{"formula": "AgBS2", "sg": "P21", "xc": "LDA", "volume per atom [Å³ per atom]": 17.2}
{"formula": "Sc4RuZnGa2", "sg": "R-3m", "xc": "r²SCAN", "volume per atom [Å³ per atom]": 17.9}
{"formula": "rhombohedral NbSe8Zr3", "sg": "No. 166", "xc": "r²SCAN+D3(BJ)", "volume per atom [Å³ per atom]": 25.1}
{"formula": "hexagonal germanium diiodide", "sg": "No. 186", "xc": "r²SCAN+rVV10", "volume per atom [Å³ per atom]": 35.6, "experiment": "GeI2 (P-6m2): volume 32.94 Å³/atom (diffraction)"}